Calculated properties

- Mo₂NbO₆ (#136): r2SCAN meta-GGA ρ_calc 6.10 g/cc, formation energy ΔE_cp relative to the most competing phases 58 meV per atom, atomisation energy per atom 6.16 eV/atom, DOS(E_F) 0.34 per eV per atom
- GaLa₂MnO₆ (#14): r2SCAN+U average volume per atom 12.1 A^3/atom
- AuBrClTl (#46): r2SCAN meta-GGA ρ_calc 7.09 g/cc, formation energy ΔE_cp relative to the most competing phases 31 meV per atom, atomisation energy per atom 2.69 eV/atom
- CoO₂Rb (#122): r2SCAN+U highest magnetic moment on any atom 2.73 μB, magnetization 0.00 T, energy by which FM order is favored over the best competing order -289 meV per magnetic atom
- PdCl2 (C2/m): r2SCAN+rVV10 average volume per atom 22.6 A^3/atom; vs experiment: PdCl2 (Pnnm): volume 23.33 Å³/atom (diffraction)
- Be₅Mn₉Si₁₃ (#107): r2SCAN meta-GGA (remark: the magnetic order is undecided) highest magnetic moment on any atom 0.17 μB, absolute value of the spin polarization at E_F 59 %, energy by which FM order is favored over the best competing order 2 meV per magnetic atom
- Fe₃Li₄NiO₈ (#8): r2SCAN+U average volume per atom 10.8 A^3/atom
- ArAs₂ (#164): r2SCAN+rVV10 magnetic moment 0.00 μ_B/atom
- GdSn₄Ti₆ (#166): r2SCAN meta-GGA computed E_gap 0.00 eV
- Co₅HPt₄ (#119), double counting: fixed, kelvin: 600: PBEsol+DMFT at 600 K with a fixed double counting magnetic-ion share of the DMFT DOS at the gap edge where that share is smaller (0 if gapless or if a wide band sets the gap) 0.0 %, mean long-time local moment on cobalt in dynamical mean-field theory 1.2 μB
- AmAsS (P4/nmm): r2SCAN meta-GGA ρ_calc 9.00 g/cc, atomisation energy per atom 4.18 eV/atom, DOS(E_F) 0.80 per eV per atom
- Os2ZrSi (Fm-3m), no spin: r2SCAN+rVV10 ρ_calc 13.88 g/cc, atomisation energy per atom 7.44 eV/atom